DFT results

crystal, symmetry, system, functional, remark, result, experiment
(110)-oriented Sc5S2 surface, C2/c, 11.0 Å thick layer, HISS, doubtful: it includes the strain energy of another functional's geometry, surface formation energy 1.38 J m-2, -
Pb4Cd3S5Te2, P1, "neutral S vacancy (site 4 of 5), 28-atom cell", DD-PBE0, -, calculated largest Eg near the Fermi energy 0.834 eV; calculated energy separation between the highest filled and lowest empty states 0.834 eV, -
ZnHg5Te6, P3m1, "silver-for-mercury substitution (site 3 of 5), 1 of 15 replaced", vdW-DF2, doubtful: it includes the strain energy of another functional's geometry, substitution energy 0.00 eV, -
(110)-oriented Cu2Sr3Ba surface, C2/m, 4.2 Å thick layer, HSE06, -, work function Φ 2.50 eV, -
H2MnOCl2, Pnma, -, r²SCAN, -, atomic volume 15.9 Å³ per atom, "volume 16.02 Å³/atom (298 K, diffraction)"
(11-20)-oriented Ru3Ti2Sb2 surface, R3m, 4.4 Å thick layer, PBEsol, -, ionisation energy 4.21 eV, -
CrLaOSe2, C2/m, "cobalt-for-chromium substitution (12-fold site), 1 of 6 replaced", PBEsol, -, electronic DOS in a window of about ±0.4 eV centered on the Fermi energy 0.200 states/eV per atom; DOS spin polarization near EF 45.10 %; net spin magnetisation per cell 15.35 Bohr magnetons; max. atomic spin moment ms 2.851 Bohr magnetons, -
(100)-oriented CuCN2 surface, Cmcm, 5.9 Å thick layer, MS0, "doubtful: the cells may differ in a second way, such as a distortion that only some of them made, so their differences needn't come from the stated change", electronic DOS in a window of about ±0.4 eV centered on the Fermi energy 0.214 states/eV per atom, -
(010)-oriented ZnCdS2 surface, Cm, 7.9 Å thick layer, PBEsol, -, ionisation energy 6.01 eV, -
Nb4Ga2BC, P-31m, -, optB88-vdW, doubtful: it includes the strain energy of another functional's geometry, formation energy per atom -0.55 eV atom⁻¹, -
Au2Ag7Ga2, C2/m, -, r²SCAN, -, atomic volume 17.4 Å³ per atom, -
(100)-oriented InNiCoSb surface, P21, 9.7 Å thick layer, r²SCAN, -, mean nearest-neighbour distance 2.516 Å; slab thickness d between the centres of the outermost atoms 9.250 Å; separation of the closest pair of atoms 2.431 Å, -
ZrMg3, P4/mmm, "neutral krypton interstitial defect, 48-atom host supercell", r²SCAN, -, electronic DOS in a window of about ±0.4 eV centered on the Fermi energy 0.534 states/eV per atom, -
(11-20)-oriented SnY2N surface, R-3m, 3.5 Å thick layer, mBEEF, -, electronic DOS in a window of about ±0.2 eV centered on the Fermi energy 0.472 states/eV per atom, -
Al2GaPdRh2Hf3, Cm, "manganese-for-rhodium substitution, 1 of 6 replaced", TM, doubtful: it includes the strain energy of another functional's geometry, substitution energy 1.56 eV, -
Os2SrO6, P-31m, -, SevenNet-l3i5 (machine-learned potential), -, atomic volume 14.4 Å³ per atom, -